LiMgVO4 (Cmcm): theory against experiment

Band gap. Calculations give 3.32 eV with PW91, 6.53 eV with DD-r2SCANH, 6.32 eV with r2SCAN0, 3.41 eV with PBEsol, 4.68 eV with r2SCANh, 3.72 eV with MS0, 5.68 eV with PBE0, 3.36 eV with PBE+D3, 3.80 eV with r2SCAN, 3.34 eV with BLYP, 8.74 eV with M08-HX, 3.37 eV with LDA, 3.40 eV with PBE and 5.06 eV with HSE06. Measurements give 3.43 eV (powder, UV-Vis diffuse reflectance).

Volume. Calculations give 11.41 Å³/atom with revPBE, 10.7 Å³/atom with PBE0, 10.26 Å³/atom with LDA, 10.7 Å³/atom with PBEsol, 10.46 Å³/atom with HSEsol, 10.59 Å³/atom with r2SCAN+rVV10, 10.69 Å³/atom with PET-OMAD-S (machine-learned potential), 10.7 Å³/atom with HSE06, 10.7 Å³/atom with r2SCAN, 11.07 Å³/atom with PBE, 10.41 Å³/atom with PET-OMAD-S+D3(BJ) (machine-learned potential), 10.69 Å³/atom with MS0, 10.72 Å³/atom with PET-MAD-S 1.6 (machine-learned potential) and 11.31 Å³/atom with vdW-DF2. In the lab it is 10.80 Å³/atom (293 K, diffraction).

Static dielectric constant. Calculations give 10.5 with RPBE, 9.355 with PBEsol, 8.92 with r2SCAN, 10 with BLYP, 9.43 with B3LYP, 8.82 with r2SCANh, 8.72 with r2SCAN0, 8.87 with LDA, 8.76 with r2SCAN+rVV10, 9.549 with PBE, 9.19 with PBE+D3, 9.23 with PBE0, 9.25 with HSE06 and 8.775 with r2SCAN+D3(BJ)-ATM. Experiment gives 9.1 (microwave dielectric measurement).